r²SCAN gives Nb2RuIrO8 (Imm2) (+1.5% biaxial strain in the (001) plane, other dimensions held) a maximum local spin moment of 0.739 Bohr magnetons, an E_strain of 8.334 meV/atom and an avg. in-plane stress (+ = tension) of 8.102 GPa. PBEsol predicts that Mn2CoPt (Cmmm) (on the lattice of Mn2CoNi) (remark: doubtful) has a maximum local spin moment of 0.346 Bohr magnetons. When unstrained MnB2 (P6/mmm) is measured, the ordered moment is 2.6 μB (powder, for Mn, neutron diffraction). PBEsol gives AlB2-type MnB2 (+3.38% shear deformation between [1-100] and [0001]) (remark: doubtful: the result may have an error that comes from the set-up or the analysis) a maximum local spin moment of 2.116 Bohr magnetons. HSE06 gives the iron thallium oxide FeTlO3 (R-3) (+0.75% shear deformation between [1-100] and [11-20]) a maximum local spin moment of 2.874 Bohr magnetons.